PET-OMAD-S (machine-learned potential) gives Zn3MoN4 (Pmn21) a volume per atom of 12 Å³/atom. Experiment gives it a volume of 12.33 Å³/atom (295 K, diffraction).
GGA-PBE predicts that ordered SnS0.5Se0.5 (Pmm2) has a volume per atom of 27 Å³/atom.
GFN1-xTB (tight binding) predicts that ordered GaP0.5As0.5 (P3m1) (biaxial ε∥ = -1%, (10-10) plane) has a volume per atom of 23 Å³/atom.
MEAM (force field) gives CuNi (Pm-3m) a volume per atom of 11 Å³/atom.